LiYbW2O8 [P2/c] was studied in revPBE+D3, where its m_spin(Yb) equals 0.82 μB.

Within LDA, Cs5P5Se12 [P-4] is found to have a cell volume per atom of 30 Å³ per atom. Experiment gives it a volume of 33.46 Å³/atom (292 K, diffraction).

AlSb [F-43m] was studied in r²SCAN+D4, where its elastic tensor component C33 equals 87.5 GPa, its elastic tensor component C44 equals 41.7 GPa and its elastic tensor component C66 equals 41.7 GPa. When it is measured, the C44 is 40.76 GPa (single crystal, 298 K).

Zr2Co [I4/mcm] was studied in vdW-DF-cx, where its E_form equals -0.3 eV per atom. Measurements on it find a formation enthalpy of -79.19 kJ/mol, or -0.2736 eV/atom (298 K, direct synthesis calorimetry).